Computed values

According to N12, FeAsTe [P21/c] (-2% uniaxial strain along [010]) has a lowest Γ-point phonon frequency excluding acoustic modes (imaginary reported as negative) of 100.8 cm⁻¹.
According to DFT (PBEsol), ordered Rb₀.₅K₀.₅LiSe [No. 99] (-1.5% isotropic strain within the (110) plane) has a lowest Γ-point phonon frequency excluding acoustic modes (imaginary reported as negative) of 77.51 cm⁻¹, a ⟨ε∞⟩ of 4.189 and a static refractive index n(0) averaged over directions of 2.047.
According to DFT (PBEsol), ordered Ga₀.₅Al₀.₅BN₂ [No. 38] (+1.6% isotropic strain within the (001) plane) has a lowest Γ-point phonon frequency excluding acoustic modes (imaginary reported as negative) of 200.5 cm⁻¹, an average κL at 300 K of 54.07 W/m-K and a lattice thermal conductivity (κxx + κyy + κzz)/3 at 300 K with one isotope per element of 56.54 W/m-K.
At the DFT (PBEsol) level, molybdenum phosphide [No. 187] (+1.5% isotropic strain within the (112̄0) plane) shows a lowest Γ-point phonon frequency excluding acoustic modes (imaginary reported as negative) of 394.0 cm⁻¹.
According to Stillinger-Weber (force field), Cd6 S7 Zn1 [No. 160] has a lowest Γ-point phonon frequency excluding acoustic modes (imaginary reported as negative) of 37.93 cm⁻¹.
According to SevenNet-l3i5 (machine-learned potential), Ag1 Au3 Li4 O4 [No. 12] has a lowest Γ-point phonon frequency excluding acoustic modes (imaginary reported as negative) of 46.39 cm⁻¹.
At the DFT (PBEsol) level, As2 Pb1 Sn1 [No. 122] (in the CdSnAs₂ lattice) shows a lowest Γ-point phonon frequency excluding acoustic modes (imaginary reported as negative) of -63.98 cm⁻¹.
At the AM05 level, C1 Fe1 Y2 Zn1 [No. 123] shows a lowest Γ-point phonon frequency excluding acoustic modes (imaginary reported as negative) of 39.54 cm⁻¹.
According to DFT (PBEsol), Al2 Mg1 Se4 [No. 66] has a lowest Γ-point phonon frequency excluding acoustic modes (imaginary reported as negative) of -69.14 cm⁻¹.
At the HSE06 hybrid DFT level, ordered Mg₀.₂₅Hg₀.₅Zn₀.₂₅Te [No. 156] (shear strain of +2.25% between the [112̄0] and [0001] directions) shows a lowest Γ-point phonon frequency excluding acoustic modes (imaginary reported as negative) of 21.09 cm⁻¹.
At the SevenNet-0 (machine-learned potential) level, Al1 Ga3 N3 P1 [No. 6] shows a lowest Γ-point phonon frequency excluding acoustic modes (imaginary reported as negative) of 91.65 cm⁻¹.
According to r2SCAN meta-GGA, Co1 K1 S2 [No. 160] has a lowest Γ-point phonon frequency excluding acoustic modes (imaginary reported as negative) of 117.5 cm⁻¹.
At the r2SCAN meta-GGA level, CoB [Pnma] (+3% shear strain between [001] and [010]) shows a lowest Γ-point phonon frequency excluding acoustic modes (imaginary reported as negative) of 195.6 cm⁻¹.
At the PET-OMAD-S (machine-learned potential) level, WVSi2 [P4mm] shows a lowest Γ-point phonon frequency excluding acoustic modes (imaginary reported as negative) of 189.0 cm⁻¹.
According to r2SCAN meta-GGA, SrTiPt2Ga [I-4m2] (-1.5% biaxial strain in the (001) plane) has a lowest Γ-point phonon frequency excluding acoustic modes (imaginary reported as negative) of 94.68 cm⁻¹.
As measured, unstrained KNbO3 (Amm2) has an electronic permittivity of 4.69 and a refractive index of 2.33 (at 633 nm). As measured, unstrained KNbO3 (orthorhombic, Amm2) has a size of the birefringence of 0.1789 (single crystal, at 532 nm). At the DFT (PBEsol) level, rhombohedral potassium niobate [No. 160] (+2% isotropic strain within the (0001) plane) shows a lowest Γ-point phonon frequency excluding acoustic modes (imaginary reported as negative) of 157.6 cm⁻¹, a ⟨ε∞⟩ of 5.310, a static refractive index n(0) averaged over directions of 2.304 and a refractive index difference ne − no of -0.139.
According to PET-OMAD-S (machine-learned potential), Ge2 Ru1 [No. 12] (at 5 GPa) has a lowest Γ-point phonon frequency excluding acoustic modes (imaginary reported as negative) of 123.6 cm⁻¹.
According to DFT (PBEsol), C2 Cu1 La1 [No. 38] has a lowest Γ-point phonon frequency excluding acoustic modes (imaginary reported as negative) of -200.8 cm⁻¹.
At the rVV10 level, Ca1 Cl1 I1 [No. 12] (ε_[001] = +1.5%, uniaxial) shows a lowest Γ-point phonon frequency excluding acoustic modes (imaginary reported as negative) of 40.58 cm⁻¹.
According to DFT (PBEsol), Be1 Se3 Te1 Zn3 [No. 156] has a lowest Γ-point phonon frequency excluding acoustic modes (imaginary reported as negative) of 37.01 cm⁻¹, an average κL at 300 K of 9.255 W/m-K, a phonon thermal conductivity κph in the plane normal to c at 300 K of 10.37 W/m-K and a lattice thermal conductivity (κxx + κyy + κzz)/3 at 300 K with one isotope per element of 9.652 W/m-K.
According to PET-MAD-S 1.6 (machine-learned potential), CuNb2Sb3 [P-4m2] (+0.75% uniaxial strain along [001]) has a lowest Γ-point phonon frequency excluding acoustic modes (imaginary reported as negative) of 87.40 cm⁻¹.
At the r2SCAN meta-GGA level, AgC2N3 [Pnma] (+2% biaxial strain in the (001) plane, other dimensions held) shows a lowest Γ-point phonon frequency excluding acoustic modes (imaginary reported as negative) of -36.61 cm⁻¹, a ⟨ε∞⟩ of 3.330 and a static refractive index n(0) averaged over directions of 1.825.
Experiment gives unstrained SnS (Pnma) a thermal conductivity of 1.23 W/(m K) (polycrystal, 295 K, less the electrons' part, laser flash). At the r2SCAN meta-GGA level, alpha-SnS [Pnma] (+1.2% biaxial strain in the (010) plane) shows a lowest Γ-point phonon frequency excluding acoustic modes (imaginary reported as negative) of 36.26 cm⁻¹, an average κL at 300 K of 2.805 W/m-K and a lattice thermal conductivity (κxx + κyy + κzz)/3 at 300 K with one isotope per element of 2.888 W/m-K.
At the WC level, ilmenite-type ZnSnO3 [R-3] (+1.2% uniaxial strain along [0001]) shows a lowest Γ-point phonon frequency excluding acoustic modes (imaginary reported as negative) of 121.7 cm⁻¹.